Simulation summary

PET-OMat-S (machine-learned potential) gives AgAuSc (space group I4mm) an average volume per atom of 18.8 Å^3/atom.

r2SCAN predicts that Al₂Au₂CaSr (space group P3̄m1) has an average volume per atom of 23.6 Å^3/atom.

optB86b-vdW gives Mg3Cu4Al (space group P4/mmm) an average volume per atom of 14.7 Å^3/atom.

r2SCAN gives MoTi₅ (space group Cmmm) an average volume per atom of 16.9 Å^3/atom.

PBEsol predicts that strontium pyroantimonate weberite has an average volume per atom of 13.6 Å^3/atom.

SG4 predicts that CuNiRhZr (space group Pmmm) (uniaxial strain ε = +3% along [001]) has an average volume per atom of 14.0 Å^3/atom.

r2SCAN predicts that Ti2TaGe2Si4 (space group C222) has an average volume per atom of 14.7 Å^3/atom.

MS0 gives Ru₃As₂ (space group P3̄m1) an average volume per atom of 15.0 Å^3/atom.

optB88-vdW predicts that PtRbO₆Cl (space group P312) (uniaxial strain ε = -1% along [0001]) has an average volume per atom of 15.0 Å^3/atom.

r2SCAN predicts that Hg2Zn3S2Te3 (space group Imm2) (+2% uniaxial strain along [100]) has an average volume per atom of 27.4 Å^3/atom.

r2SCAN+D3(BJ) gives InV₂ (space group I4/mmm) an average volume per atom of 15.6 Å^3/atom.

AM05 gives InNi₂Au₃ (space group P6̄m2) an average volume per atom of 15.4 Å^3/atom.

PET-OMat-S (machine-learned potential) predicts that Si₂CGe (space group P4̄m2) has an average volume per atom of 15.3 Å^3/atom.

rMS-RPBEl gives Al₂CuSi (space group P6₃/mmc) an average volume per atom of 15.4 Å^3/atom.

r2SCAN+D3(BJ) predicts that zinc aluminate spinel has an average volume per atom of 9.3 Å^3/atom. Measurements on it find a volume of 9.44 Å³/atom (diffraction).

PET-OMAD-S (machine-learned potential) predicts that InZnPtBa (space group R3m) (uniaxial strain ε = +0.75% along [0001]) has an average volume per atom of 25.8 Å^3/atom.

PBEsol gives Co2PtAl3 (space group P4/mmm) an average volume per atom of 12.3 Å^3/atom.

PBEsol gives Zn₄SSeTe₂ (space group Amm2) an average volume per atom of 24.2 Å^3/atom.

PET-MAD-S 1.6 (machine-learned potential) predicts that HfSnSi2CGe3 (space group Cm) has an average volume per atom of 20.0 Å^3/atom.

PBEsol gives L12 Pt₃Hf (space group Pm3̄m) (-1.5% isotropic strain within the (001) plane) an average volume per atom of 15.6 Å^3/atom. As measured, unstrained Pt3Hf (P63/mmc) has a volume of 15.83 Å³/atom (diffraction).

r2SCAN gives Mn2FeGe3 (space group Cmmm) an average volume per atom of 14.9 Å^3/atom.

r2SCAN predicts that CsPbBr₃ (caesium lead bromide) (space group R3̄c) (-3% isotropic strain within the (0001) plane) has an average volume per atom of 40.4 Å^3/atom. When unstrained CsPbBr3 (Pnma) is measured, the volume is 39.83 Å³/atom (diffraction).

MACE-MPA-0 (machine-learned potential) predicts that SrMgTi2SnO8 (space group Cm) has an average volume per atom of 13.1 Å^3/atom.

HSE12 gives lonsdaleite elemental silicon an average volume per atom of 19.9 Å^3/atom. Experimentally, Si (Fd-3m) has a volume of 20.02 Å³/atom (diffraction).

r2SCAN predicts that CdCN₂ (cadmium carbodiimide) (space group R3̄m) (uniaxial strain ε = -1.5% along [112̄0]) has an average volume per atom of 13.1 Å^3/atom. In experiments on unstrained CdCN2 (R-3m), the volume is 13.10 Å³/atom (diffraction).

vdW-DF-cx gives CdPb₄S₃Se₂ (space group I4mm) an average volume per atom of 26.3 Å^3/atom.

PET-MAD-S 1.6 (machine-learned potential) gives Ca₂BN₂H (space group R3̄m) an average volume per atom of 15.6 Å^3/atom. Experimentally, Ca2BN2H (Pnma) has a volume of 14.04 Å³/atom (diffraction).

rVV10 predicts that V₂Se₂BrCl (space group Pm) has an average volume per atom of 22.7 Å^3/atom.

MS-B86bl gives AcCsSeTe (space group R3m) an average volume per atom of 43.7 Å^3/atom.

r2SCAN gives LuC₈ (space group P6/mmm) an average volume per atom of 10.0 Å^3/atom.

MACE-MPA-0 (machine-learned potential) gives BaHBrCl (space group Pm) (+1% isotropic strain within the (001) plane) an average volume per atom of 28.4 Å^3/atom.

HSE06 gives Hg₂CdZnSeTe₃ (space group Pmm2) an average volume per atom of 32.0 Å^3/atom.